ordered Ga<sub>0.5</sub>Al<sub>0.5</sub>N (P3m1) / DFT-LDA / calculated electronic band gap 2.80 eV
CaPbPt3O8 (R3m), -1.5% uniaxial strain along [11-20] / DFT-LDA / calculated electronic band gap 0.29 eV
NbMo<sub>2</sub>N<sub>3</sub> (P-6), [0001] axis strained uniaxially by +1.5% / r2SCAN meta-GGA / calculated electronic band gap 0.00 eV
cubic Laves phase Ni<sub>2</sub>Hf / DFT-LDA / calculated electronic band gap 0.00 eV
Cu<sub>2</sub>HfSc (P4/mmm), [100] axis strained uniaxially by +0.5% / DFT (PBE) / calculated electronic band gap 0.00 eV
SnGaCa<sub>2</sub> (Amm2) / DFT (PBEsol) / calculated electronic band gap 0.00 eV
Ge7Si (Cm) / HSEsol (remark: doubtful: the step to a band edge, which was taken from another method's bands, may not hold here) / calculated electronic band gap 0.79 eV
ordered Ga<sub>0.75</sub>Al<sub>0.25</sub>N (P3m1) / HSE06@PBE / calculated electronic band gap 3.65 eV [experimental value: Ga0.75Al0.25N (alloy, amorphous): optical gap = 4.1 eV (film, from transmission cutoff near 300 nm, UV-visible transmission)]
ordered Mg<sub>0.25</sub>Zn<sub>0.75</sub>O (Cc), -3% (001) biaxial strain / DFT-LDA / calculated electronic band gap 1.30 eV [experimental value: Mg0.25Zn0.75O (alloy, P63mc): band gap = 3.83 eV (film, optical absorption)]
CsCl-type AuCs (Pm-3m), pressurized to 1 GPa / HSE06@PBE / calculated electronic band gap 1.04 eV [experimental value: AuCs (Pm-3m) at ambient pressure: band gap = 2.5 eV]
ZrAl<sub>2</sub>PbO<sub>6</sub> (Imm2) / PBE+rVV10L / calculated electronic band gap 2.33 eV
ordered VS<sub>1.5</sub>Se<sub>0.5</sub> (P-6m2), P-6m2 ordering, 20% unlike pairs / DFT-LDA / calculated electronic band gap 0.00 eV
AlGaSc<sub>2</sub>O<sub>6</sub> (Cm), pressurized to 7.5 GPa / GW (G0W0@PBE) / calculated electronic band gap 5.90 eV
cuprite-type Ag<sub>2</sub>O / HSE03 / calculated electronic band gap 1.07 eV [experimental value: band gap = 1.46 eV]
HfSnSi2O8 (I-4m2), -1% biaxial strain in the (001) plane / PBE0@PBE / calculated electronic band gap 5.66 eV
Zr3SiO8 (R-3m) / HSE06 hybrid DFT / calculated electronic band gap 4.22 eV
FeSbO<sub>4</sub> (Cmmm) / DFT (PBEsol) / calculated electronic band gap 0.33 eV
In<sub>2</sub>Sc<sub>5</sub>N<sub>7</sub> (I4/mmm), [001] axis strained uniaxially by -1.5% / r2SCAN meta-GGA / calculated electronic band gap 0.65 eV
SnGeBi<sub>4</sub>Te<sub>8</sub>, two-dimensional (2D) nanosheet / HSE06@PBE / calculated electronic band gap 1.02 eV
YScN<sub>2</sub> (P4/mmm) / HSEsol / calculated electronic band gap 0.94 eV
ZrNbN2 (P-6m2), +1% biaxial strain in the (0001) plane, other dimensions held / WC+SOC / calculated electronic band gap 0.00 eV
ScGaLa<sub>2</sub>O<sub>6</sub> (P4/mmm) / DFT-LDA / calculated electronic band gap 2.85 eV
TiZr<sub>2</sub>Pb<sub>3</sub>O<sub>9</sub> (Pm), +1.6% (010) biaxial strain / HSE06 hybrid DFT / calculated electronic band gap 3.97 eV
GaBaLiP<sub>2</sub> (I-4m2) / GW (G0W0@PBE) / calculated electronic band gap 0.92 eV
tetragonal TiPbO<sub>3</sub>, [001] axis strained uniaxially by -0.75% / DFT-LDA / calculated electronic band gap 1.84 eV
MgZnSSe (P3m1), pressurized to 1.5 GPa / HSE06@PBE / calculated electronic band gap 3.11 eV
In2Ga2PAs2Sb (Pmm2), -1.6% uniaxial strain along [001] / PBEsol+D3(BJ) (remark: doubtful: so small a gap may close between the k-points) / calculated electronic band gap 0.03 eV
In2SbBr (Cm) / PBE+D3(BJ) / calculated electronic band gap 0.39 eV
VWTa<sub>3</sub>C<sub>5</sub> (Imm2), -1% (001) biaxial strain / DFT (PBEsol) / calculated electronic band gap 0.00 eV
Sn<sub>5</sub>CdMg<sub>2</sub>O<sub>8</sub> (Pm), pressurized to 4 GPa / HSEsol / calculated electronic band gap 0.33 eV
LaMg<sub>4</sub>NaP<sub>4</sub> (P2/m) / r2SCAN meta-GGA / calculated electronic band gap 1.30 eV
InGaAl2O6 (Cm), -0.75% biaxial strain in the (010) plane / PBE0@PBE / calculated electronic band gap 5.31 eV